First-principles data

When Zn<sub>2</sub>GeSiAs<sub>4</sub> (space group I-4) is calculated with r²SCAN+rVV10, the average volume per atom is 21.8 A^3/atom.
We ran r²SCAN+rVV10 on Zn<sub>2</sub>SbBF<sub>4</sub> (space group P2<sub>1</sub>2<sub>1</sub>2<sub>1</sub>) and found that its average volume per atom is 17.5 A^3/atom.
When Tc2Pt3B2 (space group P-3m1) is calculated with DFT-PBEsol, the average volume per atom is 12.2 A^3/atom.
We ran HSE06+D3 on PdSBr2 (space group P-1) and found that its average volume per atom is 24.4 A^3/atom.
When TeI (space group C2/m) is calculated with r²SCAN+rVV10, the average volume per atom is 40.2 A^3/atom. In the lab, TeI (C2/m) shows a volume of 37.97 Å³/atom (diffraction).
We ran r²SCAN+rVV10 on Bi<sub>2</sub>TaNbO<sub>8</sub> (space group C2) and found that its average volume per atom is 13.0 A^3/atom.
We ran DFT-r2SCAN on Li<sub>2</sub>IrPd (space group P-6m2) and found that its average volume per atom is 13.4 A^3/atom.
When NaOs<sub>2</sub>O<sub>5</sub>Cl<sub>2</sub> (space group Amm2) is calculated with DFT-r2SCAN, the average volume per atom is 16.2 A^3/atom.
We ran DFT-r2SCAN on Na<sub>2</sub>PtH<sub>3</sub> (space group Immm) and found that its average volume per atom is 12.6 A^3/atom.
We ran r²SCAN+rVV10 on LaAcBr<sub>2</sub> (space group P-3m1) and found that its average volume per atom is 30.1 A^3/atom.
We ran DFT-r2SCAN on Mg<sub>2</sub>HfAl<sub>5</sub>B<sub>4</sub> (space group P-6m2) and found that its average volume per atom is 13.9 A^3/atom.
We ran DFT-r2SCAN on KTlCu2O2 (space group Imm2) and found that its average volume per atom is 18.9 A^3/atom.